Computed values

Crystal	Symmetry	Functional	Remark	Heat of formation [eV/atom]	experiment
La6In2CO	P4/mmm	GGA-PBEsol	doubtful: it includes the strain energy of another functional's geometry	-0.9	-
Ca3Hf3Sn2C2	P-4m2	r2SCAN meta-GGA	-	-0.4	-
ordered Sn0.5Si0.5O2	P321	GGA-PBEsol	-	-2.1	-
willemite-II silicon nitride	I-43d	PET-OMAD-S+D3(BJ) (machine-learned potential)	-	-1.3	Si3N4 (P63): formation enthalpy = -828 kJ/mol (powder, 298.15 K, fluorine combustion calorimetry)
NaAu2	P63/mmc	PET-MAD-S 1.6 (machine-learned potential)	-	-0.4	-
Hf3ZrC4	Pm-3m	GGA-PBE	doubtful: it includes the strain energy of another functional's geometry	-1.0	-
Ga3PAs2	Imm2	r2SCAN meta-GGA	-	-0.5	-
ordered Ge0.5Si0.5O2	C2	RPBE	doubtful: it includes the strain energy of another functional's geometry	-1.8	-
RhCuAl2	P4/mmm	DFT-LDA	doubtful: it includes the strain energy of another functional's geometry	-0.6	-
Al4As3Sb	Amm2	PET-MAD-S 1.6 (machine-learned potential)	-	-0.5	-
K4Bi2O5	Amm2	SCAN	doubtful: it includes the strain energy of another functional's geometry	-1.4	-
Ba2ZnTeO6	Fm-3m	revTPSS	-	-2.0	-